- ZnTe in F-43m, +2.4% biaxial strain in the (001) plane: WC effective mass of electrons 0.06 m_0; vs experiment: unstrained ZnTe (F-43m): electron mass 0.13 m_e
- PtSi in P63/mmc: GGA-PBE D_calc 11.49 g/cm^3, average nearest-neighbor distance 2.537 Å, cell parameter a 3.739 Å, c-axis length 5.329 Å, minimum nearest-neighbour distance for Pt 2.537 Å; vs experiment: PtSi (MnP type, Pnma): density 12.394 g/cm³ (X-ray density)
- LaAlO3 in I4/mcm, +4.5% shear strain between [110] and [001]: r²SCAN (remark: doubtful) directionally averaged hole effective mass (harmonic mean) 1.013 m_0
- Hf3P2S3 in P-62m, on the lattice of Hf3As2S3: GGA-PBE density of electronic states g(E) within roughly 0.2 eV on either side of the Fermi level 0.149 states/eV per atom
- MnFePt3Ni3 in P-4m2: RPBE (remark: doubtful: it includes the strain energy of another functional's geometry) formation energy per atom -0.28 eV per atom
- Sb2SeTe2, 2D sheet: HSE calculated direct gap Eg,dir 1.149 eV
- Au2Ag3In5Sn2 in Cm: optB88-vdW (remark: doubtful: it includes the strain energy of another functional's geometry) formation energy per atom 0.06 eV per atom
- Pb2HfRuO6 in I4/m: GGA-PBEsol density of electronic states g(E) within roughly 0.2 eV on either side of the Fermi level 0.302 states/eV per atom, near-EF spin polarization -84.89 %, largest local magnetic moment (spin contribution) 1.350 μ_B
- B5N3As2 in R3m: LDA density of electronic states g(E) within roughly 0.2 eV on either side of the Fermi level 0.081 states/eV per atom
- Al3NPAs in P3m1: LDA cell volume per atom 17.3 Å³/atom
- CdSiCS in P3m1, -1% uniaxial strain along [0001]: PW91 effective mass of electrons 0.32 m_0
- TiWO5 in Pmn21: PET-OMAD-S (machine-learned potential) cell volume per atom 13.1 Å³/atom